Simulation summary

## Ni5Sn in Cmmm, (100) surface, 3.7 Å film
PBEsol+DMFT results
computed electronic band gap: 0.0 eV

## (11-20)-oriented CaAuAs surface in P-6m2, #187, 10.8 Å slab
DFT-HSE06 results
computed electronic band gap: 0.0 eV

## CsRb4Br5 in I4/mmm, (110) surface, 6.9 Å film
DFT-HSE06 results
computed electronic band gap: 5.3 eV

## (110)-oriented TaAu4 surface in I4/mmm, #139, 4.1 Å slab
DFT-PBEsol results
computed electronic band gap: 0.0 eV

## (110)-oriented Ag2Cu3F8 surface in C2/m, #12, 5.1 Å slab
HSE12s results
computed electronic band gap: 4.6 eV

## KCaBiI6 in P312, #149
DFT-HSE06 results
computed electronic band gap: 3.7 eV

## Ta6W5Ru in Immm, #71
AM05 results
computed electronic band gap: 0.0 eV

## (110)-oriented PdAl surface in P213, #198, 6.9 Å slab
DFT-HSE06 results
computed electronic band gap: 0.0 eV

## ZrPd2Zn2, film with its surfaces parallel to the (100) planes, ≈11-Å-thick layer with the outermost Pd substituted by Pt, indices in the ordered crystal's lattice basis
DFT-HSE06 results
computed electronic band gap: 0.0 eV

## (110)-oriented HfMnIr2 surface in Fm-3m, #225, 6.7 Å slab
DFT-HSE06 results
computed electronic band gap: 0.0 eV

## TiRuRhZn, film with its surfaces parallel to the (110) planes, thickness ≈ 9 Å, Co substituted for the outermost Rh
DFT-HSE06 results
computed electronic band gap: 0.0 eV

## Co2AsTe2 in P63/mmc, #194, two-dimensional structure, 3-layer-thick film
HSE03 results
computed electronic band gap: 0.0 eV

## (11-20)-oriented YScCu2O4 surface in P-3m1, #164, 5.0 Å slab
DFT-PBEsol results
computed electronic band gap: 1.8 eV

## (001)-oriented RuGa2 surface in Fddd, #70, 6.5 Å slab
DFT-PBEsol results
computed electronic band gap: 0.0 eV
measured: bulk RuGa2 (Fddd): band gap = 0.36 eV (polycrystal, 95% dense, Arrhenius fit of resistivity above 500 K)

## Ba2InO3F in P4/nmm, (100) surface, 10.4 Å film
DFT-HSE06 results
computed electronic band gap: 2.8 eV
measured: bulk Ba2InO3F (P4/nmm): band gap = 4.28 eV (powder, diffuse reflectance)

## (010)-oriented Mg2Ir2Al surface in Immm, #71, 8.3 Å slab
WC results
computed electronic band gap: 0.0 eV

## (100)-oriented KCuFCl2 surface in I4/mcm, #140, 7.0 Å slab
DFT-r2SCAN results
computed electronic band gap: 0.0 eV

## Ca2NiWO6 in P21/c, (010) surface, 8.3 Å film
HSEsol results
computed electronic band gap: 3.1 eV

## Ga3PAs2 in C2, #5
DFT-HSE06 results
computed electronic band gap: 1.8 eV

## (11-20)-oriented Rh2NiAl4 surface in R-3m, #166, 10.3 Å slab
HSEsol results
computed electronic band gap: 0.0 eV

## (100)-oriented ZrTaRu surface in I4mm, #107, 11.1 Å slab
OFR2 results
computed electronic band gap: 0.0 eV

## CdZnS2, film with its surfaces parallel to the (110) planes, ~10 Å thick ({21-30} of the parent hexagonal lattice), outermost S replaced by Te
DFT-r2SCAN results
computed electronic band gap: 1.7 eV

## (110)-oriented Sr3Rh4Zn2 surface in C2/m, #12, 8.0 Å slab
rev-vdW-DF2 results
computed electronic band gap: 0.0 eV

## Pt2S3Se in Pm, #6
HSE06+D3(BJ) results
computed electronic band gap: 0.8 eV